Benchmark for perovskite NaSbO3 (Pnma)

### Volume
| source | value | notes |
|---|---|---|
| PET-MAD-S 1.6 (machine-learned potential) | 11.3 Å³/atom | calculated |
| r²SCAN | 11.3 Å³/atom | calculated |
| HSE06 | 11.26 Å³/atom | calculated |
| SevenNet-0 (machine-learned potential) | 11.8 Å³/atom | calculated |
| PBE | 11.82 Å³/atom | calculated |
| r2SCAN+rVV10 | 11.19 Å³/atom | calculated |
| PBEsol | 11.48 Å³/atom | calculated |
| PET-OMat-S (machine-learned potential) | 11.8 Å³/atom | calculated |
| experiment | 11.21 Å³/atom | diffraction |